First-principles data

| formula | symmetry | system | method | mean atomic volume [Å^3/atom] | experimental value |
|---|---|---|---|---|---|
| kotulskite (PdTe) | P63/mmc | +1% biaxial strain in the (0001) plane | TPSS | 21.9 | unstrained PdTe (P63/mmc): volume = 21.17 Å³/atom (diffraction) |
| BaMgSb | I4/mmm | - | PBEsol+D3 | 30.9 | - |
| GeS2 | #122 | +1.2% uniaxial strain along [110] | MACE-MPA-0 (machine-learned potential) | 25.5 | unstrained GeS2 (I-42d): volume = 22.88 Å³/atom (diffraction) |
| AlIn2GaTe2SeS | Cm | - | LDA | 29.2 | - |